rVV10 run on orthorhombic H2HgNCl in Pmma, #51, under uniaxial strain of -0.5% in the [010] direction finished: lowest ω_opt(Γ) (< 0 if imaginary) = 42.62 cm^-1
r2SCAN run on cubic intermetallic Zr3Cd in Pm-3m, #221 finished: theoretical density = 7.267 g/cm^3, average nearest-neighbor distance = 3.148 Å, a = 4.452 Å, mean Cd-site bond distance (CN = 12) = 3.148 Å
HSE06 run on PtAl3 in P21/m (remark: doubtful: it includes the strain energy of another functional's geometry) finished: ΔHf = -0.6 eV/atom
HSE06 run on WC-type zirconium monotelluride, under uniaxial strain of -1.5% in the [11-20] direction finished: volume per atom = 24 Å³ per atom [measured: unstrained ZrTe (P-6m2): volume = 23.63 Å³/atom (diffraction)]